Simulation summary

Y<sub>2</sub>CoCrO<sub>6</sub> [P2<sub>1</sub>/c, no. 14]
functional: PBE+U
magnetization M: 0.30 μB/atom

HfTiZr<sub>2</sub>S<sub>8</sub> [C222, no. 21]
functional: DFT (PBE)
theoretical direct gap E<sub>g</sub>,dir: 0.177 eV

TaSi<sub>2</sub>CGe<sub>2</sub> [P3m1, no. 156]
functional: TPSS
theoretical band-gap energy: 0.00 eV

ThOs2Si2 [I4/mmm], +1.5% uniaxial strain along [001]
functional: DFT (PBEsol)
remark: without LO-TO splitting
top zone-centre optical mode: 392 cm-1

Ca<sub>2</sub>ScNbO<sub>6</sub> [Pmm2, no. 25]
functional: DFT (PBE)
remark: doubtful: it includes the strain energy of another functional's geometry
formation energy: -2.99 eV per atom

MoReSe<sub>4</sub>, freestanding sheet, in-plane strain: +0.75%, biaxial
functional: PET-OMat-S (machine-learned potential)
ΔE vs. the undeformed cell: 1.014 meV/atom
average in-plane stress (tensile positive): 0.689 N/m

Rb<sub>4</sub>Si<sub>2</sub>GeCS<sub>2</sub> [Cm, no. 8], under uniaxial strain of +2.4% in the [100] direction
functional: HSE06@PBE
theoretical band-gap energy: 1.60 eV

Sr2HfNbO6 [P4/mmm], 6 GPa
functional: SevenNet-0 (machine-learned potential)
cell volume per atom: 13.5 Å³/atom

NbMn<sub>2</sub>Al [Fm-3m, no. 225], cell parameters taken from VMn<sub>2</sub>Al
functional: DFT (r2SCAN)
density of electronic states g(E) within roughly 0.2 eV on either side of the Fermi level: 0.623 states/eV per atom
average Fermi velocity: 2.752 10⁵ m/s
electron spin polarization in an energy window around E<sub>F</sub>: -99.85 %
highest spin moment of any atom: 1.284 μB

KNbO3 [Amm2]
functional: DFT (LDA)
mean high-frequency relative permittivity: 5.574
lab value: electronic permittivity = 4.69

InAlNSb [P3m1, no. 156]
functional: r2SCAN+SOC
cell volume per atom: 21.6 Å³/atom

BaMnSn<sub>2</sub> [I4/mmm, no. 139]
functional: RPBE
magnetization M: 0.00 μB/atom

WMoSSe<sub>3</sub> [P3m1, no. 156]
functional: PBE+D3(BJ)
cell volume per atom: 19.1 Å³/atom

Mn2Fe2PdNi3 [Pmmm]
functional: MACE-MPA-0 (machine-learned potential)
softest optical mode frequency at q = 0 (negative if unstable): 124.9 cm-1

tetragonal BiOBr [P4/nmm], -0.75% uniaxial strain along [100]
functional: optB88-vdW
effective mass of electrons: 0.36 m0

LaTe3, sheet, +0.5% biaxial strain in its plane
functional: DFT (PBE)
remark: doubtful
density of electronic states g(E) within roughly 0.2 eV on either side of the Fermi level: 0.247 states/eV per atom

GeSi<sub>3</sub> [P3m1, no. 156], biaxially strained by -2% in the (10-10) plane
functional: Tersoff (force field)
cell volume per atom: 20.1 Å³/atom

CaZrMoO<sub>6</sub> [P312, no. 149]
functional: MACE-MPA-0 (machine-learned potential)
modulus of rigidity (Hill average): 38.62 GPa
E<sub>Hill</sub>: 100.8 GPa
C11: 205.2 GPa
C12: 105.6 GPa
C13: 46.07 GPa
C33: 82.91 GPa

NaCl-type hafnium(IV) carbide
functional: revPBE
cell volume per atom: 12.8 Å³/atom

Mo<sub>4</sub>SeTe<sub>7</sub> [Pm, no. 6], (001) plane strained biaxially by -2.4%, remaining dimensions unchanged
functional: SCAN
remark: doubtful
reciprocal of the direction-averaged inverse hole effective mass: 0.740 m0

Hf<sub>4</sub>AlN<sub>3</sub> [P6<sub>3</sub>/mmc, no. 194], biaxially strained by +1% in the (0001) plane
functional: DFT (PBEsol)
density of electronic states g(E) within roughly 0.4 eV on either side of the Fermi level: 0.226 states/eV per atom
ΔE vs. the undeformed cell: 3.178 meV/atom
direction-averaged in-plane stress σ<sub>ip</sub> (positive for tension): 3.938 GPa

Ga<sub>2</sub>AlAs<sub>3</sub> [P3m1, no. 156]
functional: PET-MAD-S 1.6 (machine-learned potential)
formation energy: -0.50 eV per atom

Rb<sub>2</sub>MnTe<sub>2</sub> [Ibam, no. 72], pressurized to 8 GPa
functional: DFT (PBE)
highest spin moment of any atom: 4.704 μB

Pb<sub>2</sub>SSe [R-3m, no. 166]
functional: DFT (PBE)
softest optical mode frequency at q = 0 (negative if unstable): 54.87 cm-1

MoCr<sub>2</sub>Si<sub>6</sub> [C222, no. 21]
functional: DFT (PBEsol)
remark: doubtful: it includes the strain energy of another functional's geometry
formation energy: -0.47 eV per atom

Ge<sub>2</sub>SSe [P2<sub>1</sub>/m, no. 11], under uniaxial strain of -0.8% in the [100] direction
functional: HSE06@PBE
theoretical direct gap E<sub>g</sub>,dir: 1.550 eV
lab value: unstrained Ge2SSe (alloy, Pnma): smallest direct gap = 1.38 eV (polarised absorption and photoreflectance)

Yb3YNi4Sb4 [P-43m], at 12 GPa
functional: DFT (LDA)
remark: 4f moments left out
density of electronic states g(E) within roughly 0.4 eV on either side of the Fermi level: 0.859 states/eV per atom
highest spin moment of any atom: 0.000 μB
electron spin polarization in an energy window around E<sub>F</sub>: -28.52 %

K<sub>2</sub>NaScF<sub>6</sub> [P4/mmm, no. 123], biaxially strained by +1.6% in the (110) plane
functional: PET-OMat-S (machine-learned potential)
cell volume per atom: 16.5 Å³/atom
lab value: unstrained K2NaScF6 (Fm-3m): volume = 15.20 Å³/atom (diffraction)

CdTiSb2 [P3m1], lattice fixed to that of CdZrSb2
functional: DFT (PBE)
mean nearest-neighbour (NN) spacing: 2.820 angstrom
average nearest-neighbor distance at the 4-coordinate Ti site: 2.856 angstrom

Nb<sub>2</sub>ZrN<sub>3</sub> [I4/mmm, no. 139]
functional: revTPSS
density of electronic states g(E) within roughly 0.2 eV on either side of the Fermi level: 0.432 states/eV per atom

K<sub>2</sub>NiO<sub>2</sub> [I4/mmm, no. 139], biaxially strained by -1% in the (001) plane
functional: DFT (PBEsol)
cell volume per atom: 19.1 Å³/atom
lab value: unstrained K2NiO2 (I4/mmm): volume = 20.06 Å³/atom (diffraction)

In<sub>5</sub>NP<sub>3</sub>As [Imm2, no. 44]
functional: PET-OMat-S (machine-learned potential)
modulus of rigidity (Hill average): 32.25 GPa
E<sub>Hill</sub>: 82.62 GPa
Poisson's ratio (Voigt–Reuss–Hill average): 0.281
empirically predicted hardness H<sub>V</sub>: 4.871 GPa
polycrystalline longitudinal sound velocity: 4.551 km/s
aggregate shear-wave velocity V<sub>S</sub>: 2.512 km/s